## K2SiP2 (Ibam)
HSE results
calculated widest band gap in the vicinity of the Fermi level: 1.986 eV
calculated occupied-unoccupied gap: 1.986 eV

## CdI2, neutral Cd vacancy in a sheet, 36-atom cell
mBEEF results
calculated widest band gap in the vicinity of the Fermi level: 2.855 eV
calculated occupied-unoccupied gap: 0.041 eV

## GaS (R-3m)
GW (G0W0@r2SCAN) results
calculated widest band gap in the vicinity of the Fermi level: 2.752 eV
calculated occupied-unoccupied gap: 2.752 eV
expt.: GaS (3-layer polytype, R-3m): band gap 2.55 eV (film, room-temperature photoluminescence)

## InTaO4 (Cmmm)
LC-ωPBE results
calculated widest band gap in the vicinity of the Fermi level: 9.792 eV
calculated occupied-unoccupied gap: 9.792 eV

## Ga2S2Te (I4_1md), Se_Te, 1/6 substitution
PBEsol+D3(BJ) results
calculated widest band gap in the vicinity of the Fermi level: 2.029 eV
calculated occupied-unoccupied gap: 2.029 eV

## CsMnTe2 (P-1), Pb_Mn, 1/8 substitution
PBE0 results
remark: doubtful: the moment doesn't fit the electron count, so bands are partly filled on this k-mesh
calculated widest band gap in the vicinity of the Fermi level: 0.765 eV
calculated occupied-unoccupied gap: 0.000 eV
total magnetization of the cell: 4 μB
largest on-site spin moment: 4.248 μB

## SrSnO3 (Imma), As substituting for Sn, 1 in 6
GGA-PBEsol results
calculated widest band gap in the vicinity of the Fermi level: 1.177 eV
calculated occupied-unoccupied gap: 0.000 eV
expt.: undoped SrSnO3 (perovskite, Pnma): optical gap 4.06 eV

## Rb2KVOF5 (I4mm), Na_Rb, 1/6 substitution
BLYP results
calculated widest band gap in the vicinity of the Fermi level: 2.649 eV
calculated occupied-unoccupied gap: 0.774 eV

## LaAuSTe (Pbcm), neutral Te interstitial, 32-atom cell
r2SCAN+D3(BJ) results
calculated widest band gap in the vicinity of the Fermi level: 0.866 eV
calculated occupied-unoccupied gap: 0.866 eV

## TlAsSe3 (P2_1), neutral V_As, 40-site supercell
TASK results
calculated widest band gap in the vicinity of the Fermi level: 1.689 eV
calculated occupied-unoccupied gap: 0.000 eV

## Cu4P3Se4 (P-1), Si_P (site 2 of 3), 1/12 substitution
DFT-LDA results
calculated widest band gap in the vicinity of the Fermi level: 0.766 eV
calculated occupied-unoccupied gap: 0.000 eV

## trirutile ZnTa2O6, Ge_Zn, 1/4 substitution
HSE results
calculated widest band gap in the vicinity of the Fermi level: 2.170 eV
calculated occupied-unoccupied gap: 2.170 eV
expt.: undoped ZnTa2O6 (Pbcn): band gap 4.36 eV